First-principles data

When Cu3 Ni3 Sn2 (No. 166) is calculated with revPBE, the density of states within about 0.2 eV of the Fermi energy is 0.432 states/eV per atom. We ran PET-OMAD-S (machine-learned potential) on Mg5ZnO6 (C2/m) (+3% shear strain between [001] and [010]) and found that its strain energy is 2.274 meV/atom and its shear stress τ is 2.567 GPa. We ran GLLB-SC on MgZn5O6 (P-4m2) (-0.75% uniaxial strain along [100]) and found that its calculated direct gap Eg,dir is 2.601 eV. We ran GGA-PBEsol on Br1 Cs3 I2 (No. 12) ((010) in-plane biaxial strain of +3%) and found that its CBM effective mass is 0.29 mₑ. We ran LDA on Ag2 Ni1 (No. 71) and found that its density of states within about 0.2 eV of the Fermi energy is 0.591 states/eV per atom and its mean Fermi speed is 4.789 10⁵ m/s. When wurtzite indium nitride is calculated with CHGNet 0.3.0 (machine-learned potential), the arithmetic mean of the Voigt and Reuss shear moduli is 29.68 GPa, the Young's modulus (Voigt–Reuss–Hill average) is 80.57 GPa, the C11 is 142.8 GPa, the C12 is 74.76 GPa, the C13 is 66.97 GPa and the C33 is 142.7 GPa. In the lab, InN (P63mc) shows a C12 of 104 GPa (298 K). In the lab, InN (P63mc) shows a C11 of 225 GPa (film, grazing-incidence inelastic x-ray scattering), a C13 of 108 GPa (film, grazing-incidence inelastic x-ray scattering) and a C33 of 265 GPa (film, grazing-incidence inelastic x-ray scattering). We ran MACE-MPA-0 (machine-learned potential) on C2 Ge1 Nb1 (No. 156) and found that its bulk modulus is 177 GPa. We ran PET-MAD-S 1.6+D3(BJ) (machine-learned potential) on alpha-quartz germanium dioxide (No. 152) ((0001) in-plane biaxial strain of +2.4%) and found that its mean atomic volume is 14 Å3/atom. Experimentally, unstrained GeO2 (P3221) has a volume of 13.53 Å³/atom (diffraction). We ran HSE06@PBE on a freestanding sheet of platinum diselenide and found that its IP is 6.1 eV. We ran LDA on S3 Se1 W2 (No. 187) (P-6m2 atomic arrangement with 15% mixed pairs) (remark: doubtful: it includes the strain energy of another functional's geometry) and found that its formation energy from the elements is -0.9 eV atom⁻¹. We ran GGA-PBEsol on δ-tantalum nitride (No. 225) and found that its isotropic Poisson ratio (VRH) is 0.340, its polycrystalline longitudinal sound velocity is 5.871 km s⁻¹, its S-wave velocity of the polycrystalline material is 2.891 km s⁻¹ and its elastic Debye temperature θD is 441.3 K. We ran GGA-PBE on sodium oxide (No. 225) ((110) in-plane biaxial strain of +2.4%) (remark: without LO-TO splitting) and found that its ω_max(Γ) is 270 cm-1.